First-principles data

crystal  space group  system  theory  remark  result  observed
MoO3 (molybdic oxide)  P4/nmm, tetragonal  -  DFT-PBE  -  cell volume per atom 15 A^3/atom  MoO3 (Pnma): volume 12.69 Å³/atom (diffraction)
Y4AlGaN6  P-3m1, trigonal  1 + 1 superlattice  PET-OMAD-S (machine-learned potential)  -  K0 177 GPa  -
MoTe2  -  sheet, two layers, parallel, Te over Te  HSE06@PBE  doubtful: the step to a band edge, which was taken from another method's bands, may not hold here  calculated Eg^dir 1.621 eV  -
MnCrRhCo  P4/nmm, tetragonal  1 + 1 superlattice  PET-OMat-S (machine-learned potential)  -  cell volume per atom 13 A^3/atom  -
ZnCdTi2C2Se2  Pmm2  1 + 1 superlattice  DFT (LDA)  -  DOS near EF (about ±0.4 eV) 0.174 states/eV per atom  -
Cd3STeSe  Pmm2, orthorhombic  1 + 1 superlattice  RPBE  doubtful: it includes the strain energy of another functional's geometry  E_f -0.5 eV atom⁻¹  -
SnSb2Te4  -  nanosheet  DFT (LDA)  -  CBM depth below vacuum 4.7 eV  -
WMoS2Te2  P3m1, trigonal  -  PBE+D3(BJ)  -  cell volume per atom 20 A^3/atom  -
In2AlGaP4  Pc  2 + 2 superlattice  DFT-PBE  -  mean Ga–neighbor distance (4 nearest neighbors) 2.436 angstrom; mean Al–neighbor distance (4 nearest neighbors) 2.425 angstrom  -
CdZnTeSe  R3m  -  DFT-PBEsol  -  calculated band gap 0.6 eV  -
CoCl2 (cobalt dichloride)  -  nanosheet, two layers, parallel, Cl over Co  rev-vdW-DF2  doubtful: the gap is so narrow that the bands may be crossed or inverted  calculated band gap 0.1 eV  -
AlInB2Sb4  P-4m2  2 + 2 superlattice  DFT-r2SCAN  -  cell volume per atom 25 A^3/atom  -
In2GaAlAs4  Pm, monoclinic  -  DFT-PBE  -  cell volume per atom 27 A^3/atom  -
La2MnCoSiGe  Pmm2  1 + 1 superlattice  BLYP  -  magnetic moment 0.1 μB/atom  -
GaSe (gallium(II) selenide)  -  nanosheet, two layers, turned 180°, Se over a hollow  PBEsol+D3(BJ)  -  adhesion energy between the two layers 0.508 J/m2  -
HfTiZr2N4  Pmm2, orthorhombic  2 + 2 superlattice  MACE-MPA-0 (machine-learned potential)  -  cell volume per atom 11 A^3/atom  -
Ni6FePt  Fm-3m, cubic  1 + 1 superlattice  revPBE  -  magnetic moment 0.9 μB/atom  -
YScIn2N4  Cm, monoclinic  -  MACE-MPA-0 (machine-learned potential)  -  cell volume per atom 13 A^3/atom  -
WSeS (tungsten sulfide selenide)  P-3m1, trigonal  4 + 4 superlattice  PET-OMat-S+D3(BJ) (machine-learned potential)  -  GH 38.61 GPa; Young's modulus (Voigt–Reuss–Hill average) 95.02 GPa; Poisson's ratio νH in the Hill approximation 0.231  -
WS2 (tungsten disulphide)  -  nanosheet, two layers, turned 180°, S over W  DFT-PBE  -  E_vac − E_VBM 5.1 eV  -
CoIr  P-6m2, hexagonal  3 + 3 superlattice  DFT-r2SCAN  -  DOS near EF (about ±0.4 eV) 0.972 states/eV per atom; degree of spin polarisation around EF -21.45 %; largest atomic spin magnetic moment 1.949 Bohr magnetons  -
ordered Cd0.5Zn0.5O  P4/mmm, tetragonal  -  SevenNet-l3i5 (machine-learned potential)  -  E_f -1.1 eV atom⁻¹  -
Hf2Zr2CN3  C2/m, monoclinic  2 + 2 superlattice  optB86b-vdW  -  cell volume per atom 12 A^3/atom  -
MoS2  -  sheet, two layers, turned 180°, S over Mo  r²SCAN+rVV10  -  calculated band gap 1.3 eV  -